DFT results

[optB88-vdW] NbAlAs2Br2 in Pm: mh* (harmonic average over directions) = 0.702 m0
[rev-vdW-DF2] SnHfS3Se in Cm, 2D slab, 1 layer (remark: doubtful): work function φ = 6.41 eV
[DFT (LDA)] SnSi3Ge4 in Cm, B substituting for Si (site 1 of 3), 1 in 12: density of states N(E) averaged over approximately EF ± 0.4 eV = 0.108 states/eV per atom
[MACE-MPA-0 (machine-learned potential)] CuNbO3 in R-3c, (11-20) surface, 10.3 Å film: surface energy γ = 0.43 J m⁻²
[DFT (LDA)] ordered Ge0.25Si0.75O2 in Cmmm, neutral silicon vacancy (site 2 of 2), 24-atom cell (remark: doubtful: the moment doesn't fit the electron count, so bands are partly filled on this k-mesh): calculated width of the largest electronic gap close to EF = 4.148 eV, calculated E_LUMO − E_HOMO = 0.000 eV
[PET-OMAD-S (machine-learned potential)] ordered CdTe0.75Se0.25 in P-43m: average volume per atom = 32.7 Å³ per atom
[hybrid DFT (HSE06)] SnPtZr in F-43m: calculated width of the largest electronic gap close to EF = 1.344 eV, calculated E_LUMO − E_HOMO = 1.344 eV
[DFT (r2SCAN)] Ag in Fm-3m, Pd substituting for Ag, 1 in 27 (remark: doubtful: the k-mesh, or the interpolation on it, may be too coarse): density of states N(E) averaged over approximately EF ± 0.4 eV = 0.320 states/eV per atom
[PBE0@PBE] BPS4 in I-4, (100) surface plane, 7.9 Å film: electron affinity χ = 2.82 eV
[DFT-PBE] Pb2Sn4Se3Te3 in P2/m, (110) surface, 7.6 Å film: electron affinity χ = 4.36 eV
[rSCAN] ordered AlAs0.5P0.5 in P3m1, (11-20) surface plane, 9.8 Å film: ionization potential = 5.86 eV
[DFT-PBE] PbCdSSe in R3m: unit-cell parameter a = 4.139 Å, c = 20.28 Å
[RPBE] ZrSiC2 in P3m1, neutral zirconium vacancy (site 2 of 3), 36-atom cell, from the pure elements (remark: doubtful: it includes the strain energy of another functional's geometry): energy of formation = 7.19 eV
[HSE03] Mg2Zn2S3Se in P3m1, under +1.6% of biaxial strain in the (0001) plane (on the ordered crystal's own axes): calculated width of the largest electronic gap close to EF = 2.848 eV, calculated E_LUMO − E_HOMO = 2.848 eV
[DFT-PBE] ReBaH9 in P6_3/mmc: highest phonon frequency at q = 0 for the cell used in the calculation = 2077 1/cm
[DFT (r2SCAN)] beta-Si3N4 in P6_3/m, neutral silicon vacancy, 28-atom cell: average outward displacement of the defect's nearest neighbors = 0.133 Å, largest host-atom relaxation distance = 0.217 Å
[PBE+D3(BJ)] VMoS4 in Pmma: heat of formation = -0.98 eV atom⁻¹
[DFT-PBE] NbTa2C3 in Immm, (001) surface plane, 14.3 Å film: density of states N(E) averaged over approximately EF ± 0.2 eV = 0.417 states/eV per atom
[DFT-PBE] PtSrSi in P2_13: unit-cell parameter a = 6.541 Å [experiment: a = 6.499 Å (single crystal, 293 K, single-crystal X-ray diffraction)]
[DFT-PBEsol] BN in P-6m2, 2D slab, 2 layers (remark: doubtful): electron affinity χ = 1.56 eV [experiment: BN (cubic, F-43m): electron affinity = -0.3 eV]
[DFT-PBEsol] Ta3Ge4Si2 in C222, (001) surface plane, 20.0 Å film: density of states N(E) averaged over approximately EF ± 0.2 eV = 0.558 states/eV per atom
[DFT (LDA)] TaTiC2 in R-3m, (10-10) surface plane, 3.6 Å film: calculated VBM–CBM gap = 0.00 eV
[WC] ordered MgSn0.5Si0.5N2 in I-4: average electron effective mass = 0.25 m0
[DFT (r2SCAN)] BaSeS in Cc, (010) surface plane, 7.4 Å film (remark: doubtful: it includes the strain energy of another functional's geometry): surface energy γ = 0.63 J m⁻²
[PBE+D3(BJ)] ZnCa2N2 in I4/mmm, (110) surface plane, 10.0 Å film: ionization potential = 3.55 eV
[rev-vdW-DF2] ordered SnS0.5SeTe0.5 in Pm: heat of formation = -0.30 eV atom⁻¹
[PBE+D3] SnO2 in Pbca, (010) surface, 14.5 Å film: electron affinity χ = 6.90 eV [experiment: SnO2 (P42/mnm): electron affinity = 4.8 eV]
[DFT (r2SCAN)] ZnHgCdS3 in P3m1, neutral mercury vacancy (site 2 of 2), 36-atom cell (remark: doubtful: the moment doesn't fit the electron count, so bands are partly filled on this k-mesh): total magnetic moment per cell = 0.889 μ_B, largest on-site spin moment = 0.127 μ_B
[DFT-PBE] ordered Hf0.5Zr0.25Ti0.25O2 in Cmm2, (010) surface plane, 3.4 Å film: surface energy γ = 1.87 J m⁻²
[DFT-PBEsol] HfZrO4 in Pc, (010) surface, 5.3 Å film: electron affinity χ = 3.28 eV
[DFT-PBEsol] HfGeZrTiO8 in I-4: heat of formation = -3.06 eV atom⁻¹
[r2SCAN+rVV10] ordered WS1.5Se0.5 in Cm, 2D slab, 2 layers (remark: doubtful): ionization potential = 5.74 eV